Calculated properties

PET-OMat-S (machine-learned potential) run on Ge2SiN4 (space group Cc) finished: V/N = 11.0 A^3/atom
MACE-MPA-0 (machine-learned potential) run on PbSnO₃ (space group R32) finished: V/N = 15.4 A^3/atom [observed: PbSnO3 (Fd-3m): volume = 15.39 Å³/atom (diffraction)]
PBEsol run on NiAs-type TiTe finished: V/N = 20.3 A^3/atom [observed: volume = 20.34 Å³/atom (diffraction)]
SevenNet-l3i5 (machine-learned potential) run on lithium niobate-type ZnGeO₃ finished: V/N = 10.0 A^3/atom
PBE run on antiperovskite Ca₃PbO finished: V/N = 23.7 A^3/atom [observed: volume = 22.77 Å³/atom (diffraction)]
PBEsol run on Fe₂MnPtB₄ (space group Pm) finished: V/N = 8.5 A^3/atom
AM05 run on CaCu5-type SrCu₅, +4.5% biaxial strain in the (0001) plane finished: V/N = 16.2 A^3/atom [observed: unstrained SrCu5 (P6/mmm): volume = 16.21 Å³/atom (diffraction)]
MACE-MPA-0 (machine-learned potential) run on ordered Co₂Hf₀.₅Zr₀.₅Si₂ (space group C2/m), -1% biaxial strain in the (010) plane finished: V/N = 13.4 A^3/atom
rev-vdW-DF2 run on orthorhombic AgF₂ finished: V/N = 14.0 A^3/atom [observed: volume = 13.80 Å³/atom (diffraction)]
PBEsol run on high quartz (SiO₂), +2% biaxial strain in the (10-10) plane finished: V/N = 14.1 A^3/atom [observed: unstrained SiO2 (P6222): volume = 13.23 Å³/atom (diffraction)]
PBEsol run on HfTa₅C₆ (space group P-3m1), -2.4% uniaxial strain along [0001] finished: V/N = 11.0 A^3/atom
PET-MAD-S 1.6 (machine-learned potential) run on TaMoN (space group P4/nmm), -0.8% uniaxial strain along [100] finished: V/N = 12.3 A^3/atom [observed: unstrained TaMoN (P4/nmm): volume = 12.34 Å³/atom (diffraction)]
PBE run on Ba₂ZnTeO₆ (space group Fm-3m) finished: V/N = 14.1 A^3/atom
PBEsol run on NiMoP₂ (space group P6₃/mmc) finished: V/N = 13.2 A^3/atom
MACE-MPA-0 (machine-learned potential) run on Ni₆Al₂BiSb (space group Pmm2) finished: V/N = 15.2 A^3/atom
PBEsol run on MgO (space group P6₃/mmc) finished: V/N = 17.9 A^3/atom [observed: MgO (Fm-3m): volume = 9.33 Å³/atom (diffraction)]
PBEsol run on ordered Ta₀.₅Nb₀.₅P (space group P-6) finished: V/N = 17.6 A^3/atom
PBE run on ordered Sc₀.₅In₀.₅N (space group R-3m) finished: V/N = 12.3 A^3/atom
r2SCAN run on SrCuSb (space group P6₃/mmc), +1% biaxial strain in the (0001) plane finished: V/N = 26.5 A^3/atom
MACE-MPA-0 (machine-learned potential) run on CoZnO2 (space group P-4m2) finished: V/N = 12.4 A^3/atom
r2SCAN run on BaCeO₃ (space group Pm-3m) finished: V/N = 17.5 A^3/atom [observed: BaCeO3 (Pnma): volume = 17.02 Å³/atom (298 K, diffraction)]
MACE-MPA-0 (machine-learned potential) run on ZrCr₂MoN₄ (space group P3m1), P3m1 order with 12% unlike pairs (remark: not the ground state) finished: V/N = 9.9 A^3/atom
PET-OMAD-S (machine-learned potential) run on InTaO₄ (space group I4₁/amd) finished: V/N = 12.2 A^3/atom [observed: InTaO4 (P2/c): volume = 11.98 Å³/atom (diffraction)]
PBE+U run on FeZn₃Si₂O₈ (space group P2₁/c) finished: V/N = 11.1 A^3/atom
PBEsol run on Cs₂AuBiI₆ (space group P4/mmm) finished: V/N = 42.8 A^3/atom
PBEsol run on CdTiAs₂ (space group R3m) (remark: doubtful) finished: V/N = 25.0 A^3/atom
SevenNet-0 (machine-learned potential) run on Pd₂GeBi (space group Cm), at 5 GPa finished: V/N = 18.8 A^3/atom
PBEsol run on HfNbO₄ (space group Pc) finished: V/N = 10.6 A^3/atom
MACE-MPA-0+D3(BJ) (machine-learned potential) run on ordered ZnSn₀.₅Ge₀.₅O₃ (space group R3), +3% uniaxial strain along [0001] finished: V/N = 10.8 A^3/atom
MACE-MPA-0+D3(BJ) (machine-learned potential) run on YSc2N3 (space group C2/m), +1% biaxial strain in the (001) plane finished: V/N = 12.6 A^3/atom
PBE run on FeB-type HfSi finished: V/N = 17.1 A^3/atom [observed: volume = 16.97 Å³/atom (diffraction)]
r2SCAN run on LaAuAl (space group P6₃/mmc) finished: V/N = 24.4 A^3/atom